Task: estimate the N12 result for Na2InH5 (sodium indium hydride) (P4/mmm).
Answer: calculated E_gap 0.70 eV

Task: estimate the sX-LDA result for AgGaSe2 (silver gallium selenide) (Ibam).
Answer: calculated E_gap 1.77 eV
Measurements on AgGaSe2 (I-42d) find a band gap of 1.76 eV (single crystal, 295 K, optical absorption edge).

Q: What does MN12-SX give for RhNiCu2Al4 intermetallic (Amm2)?
A: The calculated E_gap is 0.00 eV.

Task: estimate the HSE06 result for La4Zn4Mg3In intermetallic (Pm).
Answer: calculated E_gap 0.00 eV

Q: What does r²SCAN give for cubic perovskite LaTiO3 (pressurized to 8 GPa)?
A: The calculated E_gap is 0.00 eV.
As measured, LaTiO3 (orthorhombic perovskite, Pnma) at ambient pressure has a band gap of 0.2 eV (Mott gap).

Task: estimate the HSE06 result for CeZrSbO6 (P312) (remark: doubtful).
Answer: calculated E_gap 2.01 eV

Q: What does r²SCAN+SOC give for Tl2WBr6 (thallium tungsten bromide) (Fm-3m)?
A: The calculated E_gap is 0.00 eV.

Q: What does HISS+SOC give for ordered TiS0.2Se1.8 (P3m1) (in the unit cell of Hf5SSe9)?
A: The calculated E_gap is 0.87 eV.

Q: What does HSE06 give for Mg3Zn4Se7 (magnesium zinc selenide) (R3m)?
A: The calculated E_gap is 2.56 eV.

Task: estimate the GFN1-xTB (tight binding) result for Si2CN4 (Aea2) ((010) biaxial strain, ε = -3%).
Answer: calculated E_gap 3.65 eV

Q: What does HSE06 give for IrRhGe4 (iridium rhodium germanide) (P4/mmm)?
A: The calculated E_gap is 0.00 eV.

Q: What does SCAN0 give for Ba6SnO8 (barium tin oxide) (Fm-3m)?
A: The calculated E_gap is 3.68 eV.